First-principles data

crystal  theory  mean atomic volume [Å³/atom]  experimental value
rock-salt GeTe  SevenNet-l3i5 (machine-learned potential)  27.2  volume 27.16 Å³/atom (diffraction)